crystal  symmetry  theory  theoretical energy gap [eV]  measured
rhombohedral aluminum carbide  R-3m  evGW0  2.46  band gap = 2.3 eV (single crystal, optical absorption)
NaFeSnO4  P21/c  r²SCAN+U  2.68  -
Sr3W2O9  R-3c  HSE06  4.20  -
SrBa2Sb2  P2_1/c  HSE06  1.79  -
CoMn2Ge  Imm2  r2SCAN  0.00  -
La3Si2  P4/mbm  r²SCAN+rVV10  0.00  -
ordered MgTe0.75Se0.25  P-43m  HSE06  3.00  -
CBTSe  P3_121  an optimally tuned hybrid with spin-orbit coupling  1.42  BaCu2SnSe4 (Ama2): band gap = 1.8 eV